DFT results

DFT (PBE) predicts that a neutral V(S) center (site 6 of 7) in ordered MgS0.875Se0.125 (P3m1, no. 156) (cell size N_atoms = 48) has a computed widest band gap in the vicinity of the Fermi level of 2.131 eV and a computed HOMO-LUMO gap of 2.131 eV.
HSE06@PBE gives a neutral V(Se) center (next to 1 Cd and 3 Hg) in Cd2 Hg1 Se4 Zn1 (P3m1, no. 156) (cell size N_atoms = 32) a computed widest band gap in the vicinity of the Fermi level of 1.479 eV and a computed HOMO-LUMO gap of 1.479 eV.
DFT (r2SCAN) predicts that a F(O) center (next to 2 Si and 1 Ti) in Ge1 O8 Si2 Ti1 (Immm, no. 71) (1 out of 24) has a computed widest band gap in the vicinity of the Fermi level of 2.080 eV and a computed HOMO-LUMO gap of 0.000 eV.
r2SCAN+rVV10 predicts that O3 Si1 Zn1 (C2/m, no. 12) has a computed widest band gap in the vicinity of the Fermi level of 3.252 eV and a computed HOMO-LUMO gap of 3.252 eV.
HSE06@PBE predicts that Cd1 Mg2 O5 Zn2 (R3m, no. 160) has a computed widest band gap in the vicinity of the Fermi level of 2.200 eV and a computed HOMO-LUMO gap of 2.200 eV.
DFT (r2SCAN) gives a neutral V(O) center (site 1 of 2) in La1 Na1 O8 W2 (C2, no. 5) (cell size N_atoms = 24) a computed widest band gap in the vicinity of the Fermi level of 2.643 eV and a computed HOMO-LUMO gap of 1.688 eV. Measurements on undoped La1 Na1 O8 W2 (I41/a) find an optical gap of 4.07 eV (powder, UV absorption spectroscopy).
hybrid DFT (HSE06) predicts that pyrite-type MgF2 has a computed widest band gap in the vicinity of the Fermi level of 9.330 eV and a computed HOMO-LUMO gap of 9.330 eV. In experiments on MgF2 (P42/mnm), the optical gap is 11.8 eV (single crystal).
DFT (PBEsol) gives a Ti(Ga) center in ordered Al1.5Ga0.5O3 (R3, no. 146) (1 out of 4) a computed widest band gap in the vicinity of the Fermi level of 4.208 eV and a computed HOMO-LUMO gap of 0.000 eV. When Al1.5Ga0.5O3 (alloy, R-3c) is measured, the band gap is 7.88 eV (film, XPS energy-loss onset).
hybrid DFT (HSE06) predicts that a neutral O(i) center in Pb3 S2 Se1 (P-3m1, no. 164) (cell size N_atoms = 36) has a computed widest band gap in the vicinity of the Fermi level of 0.676 eV and a computed HOMO-LUMO gap of 0.676 eV.
DFT (PBEsol) gives Ge substituting for Si (site 1 of 4) in SiO2 (P1) (1 in 8) a computed widest band gap in the vicinity of the Fermi level of 5.232 eV and a computed HOMO-LUMO gap of 5.232 eV. Measurements on undoped SiO2 (amorphous, fused silica) find a band gap of 9.0 eV (298 K).
DFT (PBE) predicts that a Nb(W) center in Mo1 Se2 Te2 W1 (P-6m2, no. 187) (1 out of 4) has a computed widest band gap in the vicinity of the Fermi level of 0.446 eV and a computed HOMO-LUMO gap of 0.000 eV.
hybrid DFT (HSE06) predicts that B substituting for C in C (Fd-3m) (1 in 32) has a computed widest band gap in the vicinity of the Fermi level of 4.920 eV and a computed HOMO-LUMO gap of 0.000 eV. Measurements on undoped C (diamond, Fd-3m) find a band gap of 5.4 eV (0 K).
hybrid DFT (HSE06) gives Al substituting for Sn in MgSnO3 (R3m) (under +2% of biaxial strain in the (0001) plane (on the ordered crystal's own axes), 1 in 7) a computed widest band gap in the vicinity of the Fermi level of 1.160 eV, a computed HOMO-LUMO gap of 0.123 eV, a total magnetic moment per cell of 1 Bohr magnetons and a highest spin moment of any atom of 0.433 Bohr magnetons. When MgSnO3 (phase not stated) is measured, the optical gap is 3.38 eV (film, direct allowed, spray-deposited from 1:1 Mg:Sn solution, annealed at 500 C, Tauc plot).
HSE06@PBE gives ordered ZnS0.6Se0.4 (Cm, no. 8) a computed widest band gap in the vicinity of the Fermi level of 2.341 eV and a computed HOMO-LUMO gap of 2.341 eV.
hybrid DFT (HSE06) predicts that Al1 As3 Ga1 In1 (P3m1, no. 156) has a computed widest band gap in the vicinity of the Fermi level of 1.007 eV and a computed HOMO-LUMO gap of 1.007 eV.
HSE06@PBE gives an In(Pd) center in Cl4 Cs2 Pd1 (P4/mmm, no. 123) (1 out of 4) a computed widest band gap in the vicinity of the Fermi level of 2.150 eV, a computed HOMO-LUMO gap of 1.031 eV, a total magnetic moment per cell of 1 Bohr magnetons and a highest spin moment of any atom of 0.221 Bohr magnetons.
HSE06@PBE gives a neutral Si-on-Ge antisite (site 1 of 3) in SiGe3N4O2 (P1) (30-atom cell) a computed widest band gap in the vicinity of the Fermi level of 4.700 eV and a computed HOMO-LUMO gap of 4.700 eV.
HSE06@PBE predicts that an As(N) center (site 1 of 3) in Al5 Ga1 N6 (P31m, no. 157) (1 out of 18) has a computed widest band gap in the vicinity of the Fermi level of 3.410 eV and a computed HOMO-LUMO gap of 3.410 eV.
hybrid DFT (HSE06) gives a neutral Te(W) center (next to 6 S) in ordered WS1.5Te0.5 (P3m1, no. 156) (cell size N_atoms = 24) a computed widest band gap in the vicinity of the Fermi level of 0.706 eV and a computed HOMO-LUMO gap of 0.208 eV.
DFT (LDA) gives Br2 Cs3 I2 Rb1 (R-3m, no. 166) a computed widest band gap in the vicinity of the Fermi level of 3.871 eV and a computed HOMO-LUMO gap of 3.871 eV.
hybrid DFT (HSE06) predicts that TiO2-II has a computed widest band gap in the vicinity of the Fermi level of 4.217 eV and a computed HOMO-LUMO gap of 4.217 eV. In the lab, TiO2 (Pbcn) shows a band gap of 3.18 eV (powder, nanostructure, valence-loss EELS and UV-VIS diffuse reflectance).
DFT (PBEsol) predicts that a neutral V(N) center (site 3 of 4) in ordered In0.25Ga0.75N (P3m1, no. 156) (cell size N_atoms = 32) has a computed widest band gap in the vicinity of the Fermi level of 0.739 eV and a computed HOMO-LUMO gap of 0.000 eV. When In0.25Ga0.75N (alloy, P63mc) is measured, the band gap is 2.55 eV (film, 105 nm, 295 K, optical transmission).
PBE+D4 gives InGaAlN3 (Cm) a computed widest band gap in the vicinity of the Fermi level of 0.945 eV and a computed HOMO-LUMO gap of 0.945 eV.
DFT (r2SCAN) predicts that La1 N2 O1 Ta1 (Fmmm, no. 69) has a computed widest band gap in the vicinity of the Fermi level of 1.003 eV and a computed HOMO-LUMO gap of 1.003 eV. As measured, La1 N2 O1 Ta1 (phase not stated) has an optical gap of 2.0 eV (powder, diffuse reflectance onset).
PBE0 predicts that O4 Sr2 Ti1 (Immm, no. 71) (with -0.75% equibiaxial strain applied parallel to (100)) has a computed widest band gap in the vicinity of the Fermi level of 4.289 eV and a computed HOMO-LUMO gap of 4.289 eV. Measurements on unstrained O4 Sr2 Ti1 (K2MgF4-type layered perovskite, I4/mmm) find a band gap of 3.46 eV (powder, diffuse reflectance spectroscopy).
DFT (PBE) gives a neutral Ge(Si) center (site 2 of 2) in ordered Si0.75Ge0.25O2 (C2, no. 5) (cell size N_atoms = 24) a computed widest band gap in the vicinity of the Fermi level of 4.273 eV and a computed HOMO-LUMO gap of 4.273 eV.
mBJ gives a neutral Sr vacancy in SrF2 (I4/mmm) (under -2.25% of biaxial strain in the (001) plane, 24-atom cell) a computed widest band gap in the vicinity of the Fermi level of 9.953 eV and a computed HOMO-LUMO gap of 0.059 eV.
r2SCAN+D3(BJ) predicts that a neutral Al(In) center in Al1 In1 O3 (C2/m, no. 12) (cell size N_atoms = 30) has a computed widest band gap in the vicinity of the Fermi level of 2.916 eV and a computed HOMO-LUMO gap of 2.916 eV.
DFT (r2SCAN) predicts that a neutral Sn(i) center in O3 S1 Sn2 (R-3m, no. 166) (cell size N_atoms = 24) has a computed widest band gap in the vicinity of the Fermi level of 0.789 eV and a computed HOMO-LUMO gap of 0.789 eV.
DFT (PBEsol) gives ordered In0.5Al0.5P (P-4m2, no. 115) (with -1% equibiaxial strain applied parallel to (001)) a computed widest band gap in the vicinity of the Fermi level of 1.333 eV and a computed HOMO-LUMO gap of 1.333 eV. In experiments on In0.5Al0.5P (alloy, F-43m), the smallest direct gap is 2.61 eV (film, 6e+17 carriers per cm³, p-type cladding layer in laser structure, photoreflectance).
hybrid DFT (HSE06) predicts that Ca2 O4 Pb1 (Pbam, no. 55) has a computed widest band gap in the vicinity of the Fermi level of 2.729 eV and a computed HOMO-LUMO gap of 2.729 eV. Experimentally, it has an optical gap of 2.94 eV (from a Tauc plot, at an unstated temperature, by diffuse reflectance, on a powder).
HSEsol predicts that a neutral Li(Ga) center in Ga1 Li1 S2 (P3m1, no. 156) (cell size N_atoms = 36) has a computed widest band gap in the vicinity of the Fermi level of 1.423 eV, a computed HOMO-LUMO gap of 0.554 eV and a highest spin moment of any atom of 0.542 Bohr magnetons. Experiment gives undoped Ga1 Li1 S2 (Pna21) a band gap of 4.15 eV.